Q: What does DFT-PBEsol give for LuF3 (P-3c1)?
A: The V/N is 10.9 Å³/atom.

Task: estimate the PBE+D3(BJ) result for monoclinic SnSSe (C2/m, No. 12).
Answer: V/N 24.1 Å³/atom

Q: What does DFT-PBEsol give for orthorhombic Ba<sub>2</sub>MgInSi<sub>2</sub> (Pmm2, No. 25)?
A: The V/N is 29.6 Å³/atom.

Task: estimate the DFT-r2SCAN result for hexagonal Pt<sub>2</sub>BiSn (P-6m2, No. 187).
Answer: V/N 21.6 Å³/atom

Task: estimate the DFT-PBEsol result for rhombohedral In<sub>3</sub>GaP<sub>4</sub> (R3m, No. 160).
Answer: V/N 24.1 Å³/atom

Task: estimate the DFT (LDA) result for hexagonal TaMo<sub>2</sub>SnS<sub>8</sub> (P-6m2, No. 187).
Answer: V/N 18.2 Å³/atom

Task: estimate the DFT-PBEsol result for triclinic SnGe<sub>2</sub>SiO<sub>8</sub> (P-1, No. 2).
Answer: V/N 9.7 Å³/atom

Q: What does PET-OMat-S (machine-learned potential) give for Ga4AlPAs4 (Imm2)?
A: The V/N is 23.1 Å³/atom.

Q: What does DFT-PBE give for Y2ClF (R3m)?
A: The V/N is 24.3 Å³/atom.

Q: What does EAM (force field) give for cubic Ta<sub>3</sub>Ti (Fm-3m, No. 225)?
A: The V/N is 17.9 Å³/atom.

Q: What does DFT-PBEsol give for rhombohedral BiSb (R3m, No. 160)?
A: The V/N is 32.0 Å³/atom.

Task: estimate the DFT-r2SCAN result for monoclinic YInScAlN<sub>4</sub> (P2/m, No. 10).
Answer: V/N 11.7 Å³/atom

Q: What does SevenNet-0 (machine-learned potential) give for Cu2TeSe (P-6m2)?
A: The V/N is 18.7 Å³/atom.

Q: What does SevenNet-l3i5 (machine-learned potential) give for tetragonal Hf<sub>2</sub>Ag (I4/mmm, No. 139)?
A: The V/N is 20.8 Å³/atom.

Task: estimate the PET-OMat-S (machine-learned potential) result for FeCoNi (P3m1).
Answer: V/N 11.1 Å³/atom

Q: What does DFT-PBE give for orthorhombic PtPdGe<sub>2</sub> (Pmn2<sub>1</sub>, No. 31)?
A: The V/N is 16.7 Å³/atom.

Task: estimate the DFT (LDA) result for B2 MgAg (Pm-3m, No. 221).
Answer: V/N 16.9 Å³/atom
Experimentally, it has a volume of 16.85 Å³/atom (diffraction).

Task: estimate the EAM (force field) result for bcc Au.
Answer: V/N 17.3 Å³/atom
In experiments on Au (Fm-3m), the volume is 16.88 Å³/atom (293 K, diffraction).

Q: What does DFT-PBEsol give for tetragonal In<sub>2</sub>AsN (P4/mmm, No. 123)?
A: The V/N is 17.9 Å³/atom.

Task: estimate the DFT-PBEsol result for monoclinic MgCd<sub>3</sub>S<sub>2</sub>Se<sub>2</sub> (Cm, No. 8).
Answer: V/N 25.9 Å³/atom

Q: What does PET-OMAD-S (machine-learned potential) give for rock-salt LuSe (Fm-3m)?
A: The V/N is 22.0 Å³/atom.
In the lab, LuSe (Fm-3m) shows a volume of 21.67 Å³/atom (diffraction).

Q: What does DFT-PBEsol give for monoclinic Ca<sub>3</sub>Ag<sub>2</sub>AuPSb<sub>2</sub> (Pm, No. 6)?
A: The V/N is 22.0 Å³/atom.

Task: estimate the PET-OMat-S (machine-learned potential) result for GaAlAsBi (R3m).
Answer: V/N 28.7 Å³/atom

Task: estimate the DFT-PBE result for tetragonal TaNS (P4/nmm, No. 129).
Answer: V/N 12.8 Å³/atom

Q: What does DFT-PBEsol give for PdPt3Ge2Si2 (Pm)?
A: The V/N is 15.5 Å³/atom.

Q: What does DFT-PBE give for rhombohedral GeC<sub>3</sub>Si<sub>12</sub> (R3, No. 146)?
A: The V/N is 14.9 Å³/atom.

Q: What does DFT-PBE give for orthorhombic Ti<sub>2</sub>CuAl (Pmmm, No. 47)?
A: The V/N is 15.3 Å³/atom.

Q: What does DFT-PBEsol give for RhCo (Amm2)?
A: The V/N is 12.1 Å³/atom.

Q: What does revPBE give for zinc-blende BP (F-43m)?
A: The V/N is 12.1 Å³/atom.
Experiment gives it a volume of 11.77 Å³/atom (diffraction).

Q: What does DFT-PBEsol give for SrPtZnGa (R3m)?
A: The V/N is 22.1 Å³/atom.

Task: estimate the PBE+D3(BJ) result for monoclinic Bi<sub>2</sub>Sb<sub>2</sub>SeS<sub>3</sub>Te<sub>2</sub> (Pm, No. 6).
Answer: V/N 27.7 Å³/atom

Q: What does Tersoff (force field) give for trigonal CSi<sub>3</sub> (P3m1, No. 156)?
A: The V/N is 14.5 Å³/atom.